First-principles data

With r²SCAN, we obtain for Ba$_3$CaAu (Pm$\bar{3}$m, #221) a density of 4.000 g/cm³, a mean distance to the nearest neighbour of 3.497 Å, a lattice constant a of 6.459 Å and a mean distance from the Ba site to its 2 nearest neighbours of 3.229 Å.

With HSE, we obtain for Sr$_2$Ca$_2$Mg$_2$AsP$_3$ (Cm, #8) ([001]–[010] shear strain: +0.75%) a calculated band gap of 1.75 eV.

With PBEsol+D4+SOC, we obtain for Ca2SeF2 (I4/mmm) (remark: without LO-TO splitting) a top optical phonon of 366 cm⁻¹.

Calculations on ZnTiIrGa (F-43m) with vdW-DF3-opt1 yield an energy of formation of -0.50 eV per atom.

Experimentally, CsCdCl3 (Pm-3m) has a volume of 28.12 Å³/atom (diffraction). With HSE, we obtain for cubic perovskite CsCdCl$_3$ a volume of 29.6 Å³ per atom.

With rev-vdW-DF2, we obtain for Nb2TiAlC2 (P63mc) a volume of 13.2 Å³ per atom.

Calculations on ordered CaSe$_{0.25}$Te$_{0.75}$ (Cmmm, #65) with r²SCAN yield a longest distance from Te to its first shell of neighbours of 3.210 Å.

With PET-OMat-S (machine-learned potential), we obtain for Hf$_2$VIn (P4/mmm, #123) a volume of 20.0 Å³ per atom.

Calculations on MgHgZn$_3$Se$_5$ (R3m, #160) with r²SCAN+D3(BJ) yield a hole mass (harmonic mean over directions) of 0.330 m_e.

With r²SCAN, we obtain for monoclinic Mg2Cd4TeSSe4 (C2/m) (under biaxial strain of -2.25% in the (001) plane, other dimensions fixed) an energy relative to the unstrained cell of 11.59 meV/atom and a mean in-plane stress, positive in tension of -3.851 GPa.

Calculations on Ti3CO8 (P1) with HISS yield a calculated band gap of 5.85 eV.

With GGA-PBEsol, we obtain for Sr$_2$CaO$_2$ClBr (I4mm, #107) a static permittivity of 31.2.

With rev-vdW-DF2, we obtain for delta-Sb$_2$Te (+2% equibiaxial strain in (0001)) a density of states within about 0.2 eV of the Fermi level of 0.064 states/eV per atom, an energy relative to the unstrained cell of 5.438 meV/atom and a mean in-plane stress, positive in tension of 1.382 GPa.

With r²SCAN+SOC, we obtain for SrMgZrPt2 (I-4m2) a density of states within about 0.2 eV of the Fermi level of 0.669 states/eV per atom.

Calculations on CuAgB$_2$S$_2$Se$_2$ (C2, #5) (+0.8% equibiaxial strain in (010)) with GGA-PBEsol yield a lowest optical phonon at the zone centre (negative if imaginary) of 35.32 cm⁻¹, a mean electronic relative permittivity of 9.237 and a long-wavelength refractive index (mean over directions) of 3.039.

Measurements on Mg0.5Zn0.5O (alloy) find a band gap of 4.5 eV (film). Calculations on MgZnO2 (C222) with r²SCAN yield a calculated band gap of 2.55 eV.

Calculations on CuInAu$_2$Sn$_2$ (R3m, #160) with GGA-PBEsol yield a lowest optical phonon at the zone centre (negative if imaginary) of 16.30 cm⁻¹.

With GGA-PBEsol, we obtain for KRbH$_2$I$_4$ (I422, #97) a longitudinal speed of sound in a polycrystal of 2.142 km/s, a transverse speed of sound in a polycrystal of 1.182 km/s and an elastic Debye temperature of 119.6 K.

With PET-OMAD-S (machine-learned potential), we obtain for ScZrW$_4$ (F$\bar{4}$3m, #216) (-2.25% equibiaxial strain in (111)) an energy relative to the unstrained cell of 19.33 meV/atom and a mean in-plane stress, positive in tension of -7.893 GPa.

With HSEsol+SOC, we obtain for PtV$_2$Si$_2$ (P4/mbm, #127) (lattice fixed to that of PtNi$_2$Si$_2$) a density of states within about 0.2 eV of the Fermi level of 0.343 states/eV per atom.

With GGA-PBEsol, we obtain for Ba$_2$CdIn (Immm, #71) a volume of 36.0 Å³ per atom.

Calculations on Nb$_3$Mo$_5$ (C2, #5) with AM05 yield a density of states within about 0.2 eV of the Fermi level of 0.527 states/eV per atom.

With GGA-PBEsol, we obtain for InGaAsP (I2$_1$2$_1$2$_1$, #24) a calculated smallest direct gap of 0.494 eV.

With GGA-PBEsol, we obtain for InGa$_6$As$_5$Sb$_2$ (Imm2, #44) (-2% equibiaxial strain in (001)) a volume of 24.5 Å³ per atom.